## Hf2RhNiCu2Al2 [No. 115]
r2SCAN+rVV10+SOC results
DOS near EF (about ±0.4 eV): 0.483 states/eV per atom

## Ge7Si3C6 [No. 8]
DFT (LDA) results
DOS near EF (about ±0.4 eV): 0.083 states/eV per atom

## Cs2OsCl5Br [I4mm], S substituting for Br, 1 in 4
DFT-r2SCAN results
remark: doubtful: the cells may differ in a second way, such as a distortion that only some of them made, so their differences needn't come from the stated change
DOS near EF (about ±0.4 eV): 0.267 states/eV per atom
DOS spin polarization near EF: -95.50 %

## MgYSc2Cu4 [No. 166], neutral boron interstitial, 32-atom supercell
optPBE-vdW results
DOS near EF (about ±0.4 eV): 0.661 states/eV per atom

## CuRh2O4 [No. 227]
AM05 results
DOS near EF (about ±0.4 eV): 0.934 states/eV per atom
DOS spin polarization near EF: -11.14 %
maximum spin magnetic moment on a single atom: 0.153 μ_B
observed: CuRh2O4 (tetragonally distorted spinel, I41/amd): ordered moment = 0.56 μB (powder, for Cu, 4 K, neutron scattering)

## Ti3TaSn2 [No. 164], neutral tantalum vacancy, 54-atom supercell
DFT-r2SCAN results
DOS near EF (about ±0.4 eV): 0.765 states/eV per atom

## In3Au3PdSn2 [No. 156]
HSE12s results
DOS near EF (about ±0.4 eV): 0.297 states/eV per atom

## GeSi7 [No. 166], arsenic incorporated on the germanium sublattice, 25% arsenic-substituted, +0.8% equibiaxial strain in (0001) ∥ cubic {111}
DFT-PBEsol results
DOS near EF (about ±0.4 eV): 0.446 states/eV per atom

## CuNi5Se8 [No. 216]
r2SCAN+rVV10 results
DOS near EF (about ±0.4 eV): 0.605 states/eV per atom

## Ge3Bi2S6 [No. 8], chlorine incorporated on the sulfur sublattice (site 3 of 6), site fraction 1/18
rVV10 results
DOS near EF (about ±0.4 eV): 0.236 states/eV per atom

## MnPd2Ga [No. 139], neutral manganese-on-palladium antisite defect, 32-atom supercell
DFT-PBEsol results
DOS near EF (about ±0.4 eV): 0.445 states/eV per atom
DOS spin polarization near EF: -23.87 %
cell spin magnetic moment: 34.33 μ_B
maximum spin magnetic moment on a single atom: 3.752 μ_B

## SrPd4Ag [No. 216]
DFT-r2SCAN results
DOS near EF (about ±0.4 eV): 0.570 states/eV per atom

## Zr10FeSb5 [C2], neutral Sb vacancy (next to 2 Fe and 8 Zr), 32-atom cell
DFT (LDA) results
DOS near EF (about ±0.4 eV): 1.034 states/eV per atom
DOS spin polarization near EF: 0.08 %
maximum spin magnetic moment on a single atom: 2.002 μ_B

## Y5Ge3C [No. 193], silicon incorporated on the germanium sublattice, site fraction 1/12
DFT-PBEsol results
DOS near EF (about ±0.4 eV): 0.581 states/eV per atom

## cubic Laves phase NbCr2, aluminum incorporated on the niobium sublattice, site fraction 1/8
TM results
DOS near EF (about ±0.4 eV): 0.864 states/eV per atom

## Mg2Au4AgZn [No. 123]
DFT-r2SCAN results
DOS near EF (about ±0.4 eV): 0.260 states/eV per atom

## Ba4SrCa3 [No. 123], neutral strontium self-interstitial, 32-atom supercell
DFT-r2SCAN results
DOS near EF (about ±0.4 eV): 1.457 states/eV per atom

## TiMo2TaS8 [No. 187]
MS1 results
DOS near EF (about ±0.4 eV): 0.278 states/eV per atom

## Hf2Pt2Se5Te3 [Pm], As substituting for Se (site 3 of 5), 1 in 10
r2SCAN+D3(BJ) results
DOS near EF (about ±0.4 eV): 0.205 states/eV per atom

## Mg3Ag4Al [No. 139]
DFT-HSE06 results
DOS near EF (about ±0.4 eV): 0.208 states/eV per atom

## Al2C [No. 164], tin incorporated on the aluminum sublattice, site fraction 1/18
vdW-DF3-opt2 results
DOS near EF (about ±0.4 eV): 0.143 states/eV per atom

## Ti3AgCu4 [No. 25]
DFT-r2SCAN results
DOS near EF (about ±0.4 eV): 0.751 states/eV per atom

## Ca3Ag2Al9 [No. 12], germanium incorporated on the aluminum sublattice (8-fold site), site fraction 1/18
DFT-r2SCAN results
DOS near EF (about ±0.4 eV): 0.304 states/eV per atom

## Mg2YSnN [No. 123], neutral tin-on-yttrium antisite defect, 30-atom supercell
BEEF-vdW results
DOS near EF (about ±0.4 eV): 0.161 states/eV per atom